Simulation summary

crystal, space group, system, theory, remark, result, lab value
15R-ZnS, R3m, +3% biaxial strain in the (0001) plane, DFT (r2SCAN), -, V/N 20.4 Å³/atom, "unstrained ZnS (15-layer polytype, R3m): volume = 19.85 Å³/atom (diffraction)"
LiBSe2, I-42d, at 3 GPa, DFT (PBEsol), -, V/N 16.6 Å³/atom, -
BaAlAuGa2, Imm2, -, DFT (PBEsol), -, polycrystalline longitudinal sound velocity 3.842 km s⁻¹; aggregate shear-wave velocity V_S 2.127 km s⁻¹; Θ_D (elastic) 251.9 K, -
Ga4Sr2BaO9, R32, -, DFT (r2SCAN), doubtful, calculated band gap 2.90 eV, -
ZnTiSb, P4/nmm, -, DFT (PBEsol), -, lowest optical phonon frequency at Γ (imaginary shown as negative) 67.47 cm-1, -
BaPdO3, P63mc, +2.4% uniaxial strain along [11-20], DFT-LDA, -, calculated E_g (direct) 1.653 eV, -
CoIrGe2, Pmn21, -1% uniaxial strain along [010], DFT (r2SCAN), -, calculated band gap 0.00 eV, -
IrAgK2H6, P-3m1, -, TPSS, -, m_e* 0.70 m_e, -
ordered Pd2Si0.5Ge0.5, Imma, -, PET-OMat-S (machine-learned potential), -, Hill shear modulus 32.80 GPa; Hill Young's modulus E_H 91.85 GPa; frequency of the highest optical mode at Γ in the computed cell 376.8 cm-1; Pd2Si–Pd2Ge mixing energy (P4/nmm endmembers as reference) 4.823 meV/atom; Voigt-Reuss-Hill Poisson ratio ν_VRH 0.400; polycrystalline longitudinal sound velocity 4.560 km s⁻¹, -
ordered ZnS0.25Se0.75, P3m1, under 6 GPa pressure, mTASK, -, calculated E_g (direct) 3.435 eV, -
RbLi2PSe2S2, Fmm2, -, vdW-DF-C09, -, V/N 23.4 Å³/atom, -
CoLi2Ba2O2Se2, I4/mmm, -, DFT (PBEsol), -, V/N 18.1 Å³/atom, -
Y2AlInO6, Cm, -2% biaxial strain in the (100) plane, hybrid DFT (HSE06), -, calculated band gap 4.53 eV, -
ZnGeAs2, R3m, -, vdW-DF-cx, -, V/N 23.4 Å³/atom, ZnGeAs2 (I-42d): volume = 22.40 Å³/atom (diffraction)
CsCl-type GaCo, -, -, DFT (r2SCAN), -, electronic DOS in a window of about ±0.2 eV centered on the Fermi energy 0.615 states/eV per atom; Fermi-surface average of v_F 2.506 10⁵ m/s, -
CsSnH, Ama2, -, DFT (r2SCAN), -, lowest optical phonon frequency at Γ (imaginary shown as negative) 38.53 cm-1, -